DFT results

| Formula | Space group | Functional | Remark | Result | lab value |
|---|---|---|---|---|---|
| SmLaO₂Te | No. 156 | HSE06 | 4f levels left out | calculated direct band gap 1.98 eV | - |
| NbZnMgLaN₄ | No. 82 | HSE06 | - | calculated direct band gap 3.59 eV; calculated band-gap energy (incl. SOC) 3.05 eV | - |
| GeO₂ (germanium dioxide) | No. 224 | B3LYP | - | calculated direct band gap 3.47 eV; ρ_calc 5.28 g/cm3; energy above the convex hull of competing phases 367 meV atom⁻¹ | GeO2 (rutile, P42/mnm): band gap = 4.68 eV (10 K, optical absorption), density = 6.2777 g/cm³ (298 K, X-ray density) |
| MgCdSb2 | P21/c | HSE06 | - | calculated direct band gap 1.24 eV | - |
| SnGeSe4 | P4122 | HSE06 | - | calculated direct band gap 0.73 eV | - |
| Th4TiGe4MoN14 | Cm | HSE06 | - | calculated direct band gap 3.30 eV; calculated band-gap energy (incl. SOC) 3.29 eV; ρ_calc 7.63 g/cm3; energy above the convex hull of competing phases 22 meV atom⁻¹ | - |
| Ag₂BaSiS₄ | No. 121 | HSE06 | - | calculated direct band gap 2.58 eV | smallest direct gap = 2.7 eV (powder, diffuse reflectance) |
| LuZnAlC2 | P3m1 | HSE06 | - | calculated direct band gap 2.39 eV; ρ_calc 7.81 g/cm3; energy above the convex hull of competing phases 161 meV atom⁻¹ | - |
| Sc₂NaPS₂ | No. 164 | HSE06 | - | calculated direct band gap 2.30 eV | - |
| KCaBr5 | Pnma | HSEsol | - | calculated direct band gap 2.80 eV; calculated band-gap energy (incl. SOC) 2.67 eV; ρ_calc 2.99 g/cm3; energy above the convex hull of competing phases 43 meV atom⁻¹ | - |
| TiHfBa₂O₆ | No. 225 | HSE06 | - | calculated direct band gap 4.03 eV; ρ_calc 7.34 g/cm3; energy above the convex hull of competing phases 5 meV atom⁻¹ | - |
| Cd2ZnTe3 | P42/mmc | r2SCAN+rVV10 | - | calculated direct band gap 1.03 eV | - |
| Cd₂Mg₆SeS₇ | No. 115 | HSE06 | - | calculated direct band gap 2.82 eV | - |
| Ga₂Sr₂O₅ | No. 61 | r2SCANh | - | calculated direct band gap 4.66 eV; calculated band-gap energy (incl. SOC) 4.66 eV; ρ_calc 5.11 g/cm3; energy above the convex hull of competing phases -1 meV atom⁻¹ | - |
| cubic perovskite cesium magnesium fluoride | - | HSE06 | - | calculated direct band gap 9.01 eV; ρ_calc 4.77 g/cm3; energy above the convex hull of competing phases 65 meV atom⁻¹ | - |
| TaCaSbO₆ | No. 13 | HSE06 | - | calculated direct band gap 5.47 eV; ρ_calc 6.03 g/cm3 | - |